Simulation summary

Task: estimate the r2SCAN0 result for KSi2P3 (C2/c, monoclinic).
Answer: V/N 22 Å3/atom
Measurements on KSi2P3 (C2/c) find a volume of 22.44 Å³/atom (296 K, diffraction).

Q: What does vdW-DF-cx give for CrF2 (chromium(II) fluoride) (P21/c, monoclinic)?
A: The V/N is 13 Å3/atom.
In the lab, it shows a volume of 12.96 Å³/atom (diffraction).

Task: estimate the SCAN result for rock-salt calcium sulfide.
Answer: V/N 23 Å3/atom
Experimentally, it has a volume of 23.03 Å³/atom (diffraction).

Task: estimate the BEEF-vdW result for KB6 (potassium hexaboride) (Pm-3m, cubic).
Answer: V/N 11 Å3/atom

Q: What does r2SCAN0 give for ZnWO4 (P2/c)?
A: The V/N is 11 Å3/atom.
In experiments on it, the volume is 11.03 Å³/atom (diffraction).

Task: estimate the revPBE+D3 result for Cr3Ir (Pm-3n, cubic).
Answer: V/N 12 Å3/atom
Measurements on Cr3Ir (Pm-3n) find a volume of 12.85 Å³/atom (diffraction).

Q: What does DFT-PBEsol give for fluorite calcium fluoride?
A: The V/N is 13 Å3/atom.
As measured, CaF2 (Fm-3m) has a volume of 13.59 Å³/atom (diffraction).

Q: What does DFT-r2SCAN give for fluorite-type LuH2 (Fm-3m)?
A: The V/N is 10 Å3/atom.
In the lab, it shows a volume of 10.62 Å³/atom (diffraction).

Q: What does DFT-r2SCAN give for LaVI5O16 (P21/c, monoclinic)?
A: The V/N is 16 Å3/atom.
Experimentally, it has a volume of 15.52 Å³/atom (293 K, diffraction).

Task: estimate the DFT-r2SCAN result for defect chalcopyrite mercury gallium selenide (I-4, tetragonal).
Answer: V/N 26 Å3/atom

Task: estimate the DFT-HSE06 result for MnSO4 (Cmcm).
Answer: V/N 12 Å3/atom
When it is measured, the volume is 12.09 Å³/atom (diffraction).

Task: estimate the optB86b-vdW result for PtS (platinum(II) sulfide) (P42/mmc, tetragonal).
Answer: V/N 19 Å3/atom
Measurements on it find a volume of 18.36 Å³/atom (diffraction).